DFT results

Formula & Space group & Case & Functional & Remark & Result & observed \\
\hline
trigonal Te & P3$_1$21 & uniaxially strained by +2.4% along [0001] & hybrid DFT (HSE06) & - & computed minimum direct energy gap 0.749 eV; E$_{strain}$ 2.599 meV/atom; σ$_{uniaxial}$ (tensile > 0) 0.952 GPa & unstrained Te (P3121): band gap = 0.33 eV (0 K, direct) \\
tetragonal Fe$_3$Co$_4$Sn & P4/mmm & - & AM05 & doubtful: it includes the strain energy of another functional's geometry & E$_{form}$ 0.01 eV per atom & - \\
orthorhombic Pt$_2$NiCu$_9$ & Cmmm & +1.5% (001) biaxial strain & PET-OMat-S (machine-learned potential) & - & mean atomic volume 12.5 A^3/atom & - \\
trigonal TiCo$_2$As$_2$ & P$\bar{3}$m1 & uniaxially strained by +1.5% along [1$\bar{1}$00] & DFT (r2SCAN) & - & mean atomic volume 14.6 A^3/atom & - \\
monoclinic SrPb$_2$SnTe$_3$S & Pm & uniaxially strained by +2% along [100] & HLE17 & - & computed VBM–CBM gap 1.34 eV & - \\
orthorhombic AlGaS$_2$Se & Cmc2$_1$ & +1.6% (010) biaxial strain & HSE06+D3 & - & maximum first-shell Ga–neighbour separation r$_{max}$ 2.387 Å; out-of-plane strain ε$_⊥$ for the (010) orientation -1.231 % & - \\
Rb4Te3Se & Pm & +3% biaxial strain in the (001) plane & DFT (PBEsol) & - & harmonic mean of the directional hole effective masses 0.607 m0; E$_{strain}$ 4.951 meV/atom; direction-averaged in-plane stress σ$_{ip}$ (positive for tension) 0.671 GPa & - \\
monoclinic TaMo$_2$Se$_6$ & Cm & -2.4% (001) biaxial strain, out-of-plane dimension fixed & r2SCAN+D3(BJ) & - & average nearest-neighbour interatomic distance 2.521 Å; shortest Se–neighbor distance in the first coordination shell 2.500 Å; maximum first-shell Se–neighbour separation r$_{max}$ 2.561 Å & - \\
RbLiZnTe2 & I-4m2 & - & hybrid DFT (HSE06) & - & computed VBM–CBM gap 2.53 eV & - \\
tetragonal Li$_2$MgSnSe$_4$ & I$\bar{4}$ & - & hybrid DFT (HSE06) & - & computed minimum direct energy gap 2.850 eV; harmonic mean of the directional hole effective masses 0.618 m0 & Li2MgSnSe4 (orthorhombic diamond-like, Pmn21): band gap = 2.62 eV (powder, 300 K, UV-vis-NIR diffuse reflectance) \\
rhombohedral SrIn$_2$SnO$_6$ & R$\bar{3}$ & - & SevenNet-l3i5 (machine-learned potential) & - & E$_{form}$ -1.87 eV per atom & - \\
Hf3NiO & Cmcm & - & DFT (PBEsol) & - & mean atomic volume 15.1 A^3/atom & - \\
orthorhombic SnH$_3$Cl & Cmc2$_1$ & - & HSE06+D3 & - & average electron effective mass 0.50 m0 & - \\
ε-Co$_3$N & - & - & DFT (PBEsol) & - & magnetization M 0.62 μB per atom & - \\
hexagonal TiNbGaC & P$\bar{6}$m2 & - & PET-OMat-S (machine-learned potential) & - & mean atomic volume 14.3 A^3/atom & - \\
orthorhombic U$_3$O$_8$ & Cmmm & +2.25% (010) biaxial strain & PBEsol+U & - & magnetization M 0.18 μB per atom & - \\